Calculated properties

Q: What does r2SCAN meta-GGA give for CuScS$_2$ (P3m1)?
A: The bulk modulus is 91 GPa.

Task: estimate the r2SCAN meta-GGA result for ScCuGe (F$\bar{4}$3m).
Answer: bulk modulus 107 GPa

Task: estimate the r2SCAN meta-GGA result for Y$_3$AlO (Pm$\bar{3}$m).
Answer: bulk modulus 89 GPa

Task: estimate the DFT (PBEsol) result for Ti$_3$Te$_2$ (I4/mmm).
Answer: bulk modulus 52 GPa

Q: What does r2SCAN meta-GGA give for CoCrO$_3$ (R$\bar{3}$)?
A: The bulk modulus is 248 GPa.

Task: estimate the r2SCAN meta-GGA result for CdInPS (Pmm2).
Answer: bulk modulus 62 GPa

Q: What does r2SCAN meta-GGA give for AgGa$_2$Si$_2$As$_5$ (Cc)?
A: The bulk modulus is 73 GPa.

Q: What does r²SCAN+rVV10 give for Mg$_2$IrAuSb$_2$ (P$\bar{4}$m2)?
A: The bulk modulus is 95 GPa.

Task: estimate the r2SCAN meta-GGA result for La$_2$YPo$_3$ (P$\bar{3}$m1).
Answer: bulk modulus 53 GPa

Q: What does r2SCAN meta-GGA give for ScAlF$_6$ (P312)?
A: The bulk modulus is 72 GPa.

Task: estimate the r²SCAN+rVV10 result for GaPO$_4$ (I$\bar{4}$).
Answer: bulk modulus 27 GPa

Q: What does DFT (PBEsol) give for ThB$_2$N (R$\bar{3}$m)?
A: The bulk modulus is 203 GPa.

Q: What does r2SCAN meta-GGA give for CrNbO$_4$ (P2/c)?
A: The bulk modulus is 171 GPa.
Measurements on CrNbO4 (alloy, P42/mnm) find a bulk modulus of 180 GPa.

Task: estimate the r2SCAN meta-GGA result for LiNb3O8 (P21/c).
Answer: bulk modulus 106 GPa

Task: estimate the r²SCAN+rVV10 result for Be$_2$CoTe$_3$ (Imm2).
Answer: bulk modulus 57 GPa

Q: What does r²SCAN+U give for Ni$_2$(AsO$_4$)Cl (I4$_1$/amd)?
A: The bulk modulus is 131 GPa.

Q: What does r2SCAN meta-GGA give for NaCl-type AlP?
A: The bulk modulus is 110 GPa.
In the lab, AlP (F-43m) shows a bulk modulus of 95 GPa.

Q: What does r2SCAN meta-GGA give for La$_4$YbSi$_3$O$_{13}$ (P6$_3$)?
A: The bulk modulus is 124 GPa.

Task: estimate the r²SCAN+rVV10 result for Cd$_3$ZnS$_4$ (Pmn2$_1$).
Answer: bulk modulus 67 GPa

Q: What does r2SCAN meta-GGA give for Tc$_7$Ir (P$\bar{6}$m2)?
A: The bulk modulus is 333 GPa.

Task: estimate the r2SCAN meta-GGA result for Ag3PbGe2Si2P6 (Fmm2).
Answer: bulk modulus 75 GPa

Q: What does r²SCAN+rVV10 give for RbNbS$_2$ (P6$_3$/mmc)?
A: The bulk modulus is 80 GPa.

Task: estimate the r2SCAN meta-GGA result for PdPbBi (I4mm).
Answer: bulk modulus 40 GPa

Q: What does r2SCAN meta-GGA give for Ti$_5$Al$_2$C$_3$ MAX phase?
A: The bulk modulus is 159 GPa.

Q: What does r²SCAN+rVV10 give for CdBi$_3$ (Pm$\bar{3}$m)?
A: The bulk modulus is 56 GPa.

Q: What does r²SCAN+rVV10 give for B$_5$C$_2$ (C2/c)?
A: The bulk modulus is 269 GPa.

Q: What does r²SCAN+rVV10 give for Ca$_2$AgBiTe$_4$ (Cmmm)?
A: The bulk modulus is 46 GPa.

Task: estimate the r²SCAN+U result for Na2PbNiO4 (Pbcm).
Answer: bulk modulus 104 GPa

Task: estimate the DFT (PBEsol) result for AcMg$_2$Al$_2$ (I4/mmm).
Answer: bulk modulus 53 GPa

Q: What does r2SCAN meta-GGA give for MoO$_2$F (P4/mmm)?
A: The bulk modulus is 183 GPa.

Q: What does r2SCAN meta-GGA give for Ir$_2$Sn$_3$ (P$\bar{3}$m1)?
A: The bulk modulus is 147 GPa.

Q: What does r2SCAN meta-GGA give for NaBO$_2$ (R$\bar{3}$c)?
A: The bulk modulus is 54 GPa.